First-principles data

Li<sub>2</sub>SrPbCl<sub>6</sub> (R3, no. 146) | r2SCAN+rVV10 | volume: 23.6 Å³ per atom
K<sub>2</sub>ScU<sub>3</sub>O<sub>11</sub> (C2/c, no. 15) | r2SCAN+U | volume: 14.7 Å³ per atom
La<sub>2</sub>Ir<sub>2</sub>Ge (C2/c, no. 15) | r2SCAN | volume: 22.1 Å³ per atom
Ba<sub>2</sub>Mg<sub>2</sub>Ag (C2/c, no. 15) | r2SCAN | volume: 35.4 Å³ per atom
C<sub>5</sub>H<sub>6</sub>ClCrNO<sub>3</sub> (Cc, no. 9) | r2SCAN+rVV10 | volume: 11.4 Å³ per atom [experiment: volume 11.87 Å³/atom (120 K, diffraction)]
LaOsRhB<sub>2</sub> (F222, no. 22) | r2SCAN | volume: 15.3 Å³ per atom
Zr<sub>5</sub>Ni<sub>4</sub>Al (P4/m, no. 83) | r2SCAN | volume: 17.0 Å³ per atom
MnZrNbO<sub>6</sub> (P4<sub>2</sub>nm, no. 102) | r2SCAN+U | volume: 11.8 Å³ per atom